- intermetallic Nd$_2$CoOs$_3$ (#166): r2SCAN (remark: 4f levels left out) calculated band gap 0.00 eV
- Tl2Mn3F8 (R-3m): r²SCAN+U (remark: the magnetic order is undecided) magnetic moment 1.15 μB per atom
- magnesium zinc telluride MgZn$_3$Te$_4$ (#121): HSEsol formation energy -0.68 eV per atom
- cadmium zinc telluride Cd$_4$ZnTe$_5$ (#160): HSE06, with r²SCAN's spin-orbit correction calculated band gap in the photodiode 1.41 eV
- TaRhSn (F-43m): Boltzmann equation in r²SCAN share of the lattice thermal conductivity that is tunnelling between modes at 300 K by the Boltzmann equation in r2SCAN 0.41 %, ratio of the best direction's lattice thermal conductivity to the worst's at 300 K by the Boltzmann equation in r2SCAN 1.00, lattice thermal conductivity in its worst direction at 300 K by the Boltzmann equation in r2SCAN 19.16 W/(m K), mean width of the phonons, as a share of their frequency, at 300 K by the Boltzmann equation in r2SCAN 0.56 %, mean lattice thermal conductivity at 300 K by the Boltzmann equation in r2SCAN 19.16 W/(m K)
- beta-NaFeO2-type MgSiN$_2$: r²SCAN with the gap of HSE06, with independent particles highest principal refractive index at 633 nm 2.00
- In5As3S3 (Pmm2): DD-r²SCANH with spin-orbit coupling excess of the least direct gap over the band gap by DD-r2SCANH 0.00 eV
- wurtzite MgTe (#186): HSE06+D3 calculated least direct gap 3.57 eV, density 3.94 g/cm³, energy above competing phases 68 meV/atom; vs experiment: band gap 3.49 eV (β, wurtzite, direct), density 3.86 g/cm³ (wurtzite, calculated (X-ray) density)
- calcium titanium oxide CaTiO$_3$ (#167): B3LYP formation energy -3.44 eV per atom; vs experiment: CaTiO3 (α): formation enthalpy -1658.5 kJ/mol (298 K)
- intermetallic Y$_3$Cu$_2$ (#127): r²SCAN+rVV10 magnetic moment 0.00 μB per atom
- Tm₅URu₆ (#71): r2SCAN shear modulus 38 GPa, Young's modulus 104 GPa
- scheelite-type PbMoO$_4$: r²SCANh volume 14.9 Å³ per atom; vs experiment: volume 14.88 Å³/atom (diffraction)
- β-GaS (#194), temperature: 300: HSE06+D3 lattice thermal conductivity in its best direction at 300 K by the Boltzmann equation in HSE06 38.93 W/(m K), mean lattice thermal conductivity with one isotope of each element at 300 K by the Boltzmann equation in HSE06 29.07 W/(m K), share of the heat-carrying phonons' scattering that is by four-phonon collisions at 300 K by the Boltzmann equation in HSE06 11.4 %, free path beyond which half of the heat is carried at 300 K by the Boltzmann equation in HSE06 127.8 nm, lattice thermal conductivity along a at 300 K by the Boltzmann equation in HSE06 38.93 W/(m K), lattice thermal conductivity along b at 300 K by the Boltzmann equation in HSE06 38.93 W/(m K); vs experiment: thermal conductivity 10 W/(m K) (single crystal, in the basal plane, 295 K, steady-state heat flow)
- Al$_2$GeTe (#122): r²SCAN's bands fitted to HSE06's (with spin-orbit coupling) band gap of the bands used, in HSE06 with spin-orbit coupling 1.40 eV
- lanthanum ruthenium silicide LaRuSi$_2$ (#11): r2SCAN magnetic moment 0.00 μB per atom
- strontium bismuth tantalum oxide Sr$_2$BiTaO$_6$ (#12): r2SCAN (remark: with spin-orbit coupling) energy above competing phases 62 meV/atom
- SrNb2O6 (P21/c): HSE06 calculated least direct gap 4.61 eV, calculated band gap with spin-orbit coupling 4.61 eV, density 5.16 g/cm³, energy above competing phases -33 meV/atom; vs experiment: band gap 4.18 eV (powder, UV-vis diffuse reflectance absorption edge), density 5.11 g/cm³ (monoclinic, 298 K)
- bismuth zirconium oxide Bi$_6$ZrO$_{12}$ (#1): a calculation of effective masses (r²SCAN on HSE06's structure, without spin-orbit coupling) distance from the electrons' edge to the other spin's 0.00 eV, electrons' distance to the next band at their edge 1.63 eV, holes' least distance to the next band, among the states near their edge 0.08 eV, hole mass in the lightest direction 1.50 mₑ, hole mass in the heaviest direction 4.39 mₑ, distance from the holes' edge to the other spin's 0.00 eV
- Bi$_4$As$_2$Se$_3$ (#164), (0001)-oriented surface: r2SCAN surface energy 0.04 J/m²
- zinc tantalum nitride Zn$_2$TaN$_3$ (#36): Boltzmann equation in the hybrid HSE06 share of the lattice thermal conductivity that is tunnelling between modes at 300 K by the Boltzmann equation in HSE06 0.86 %, ratio of the best direction's lattice thermal conductivity to the worst's at 300 K by the Boltzmann equation in HSE06 1.18, lattice thermal conductivity in its worst direction at 300 K by the Boltzmann equation in HSE06 20.47 W/(m K), mean width of the phonons, as a share of their frequency, at 300 K by the Boltzmann equation in HSE06 0.98 %, mean lattice thermal conductivity at 300 K by the Boltzmann equation in HSE06 21.89 W/(m K), mean lattice thermal conductivity in HSE06 at 300 K in grains of 50 nm 8.1 W/(m K)
- FeCoGa (P-3m1): r2SCAN density 8.54 g/cm³, energy above competing phases 75 meV/atom, cohesive energy 4.21 eV/atom, states at Fermi level 0.44 per eV per atom
- Li$_5$SbO$_5$ (#12): r2SCAN shear modulus 72 GPa, Young's modulus 175 GPa
- Bi3Te2 (R-3m): r²SCAN+rVV10, with independent particles film's extinction coefficient k at 248 nm 1.83, film's refractive index n at 248 nm 0.76
- Zr$_6$ON$_2$ (#162), spin-orbit: if heavy: r2SCAN resistivity at 300 K of a square wire 8 nm wide in r2SCAN, with any correction for spin-orbit coupling 142.6 μΩ cm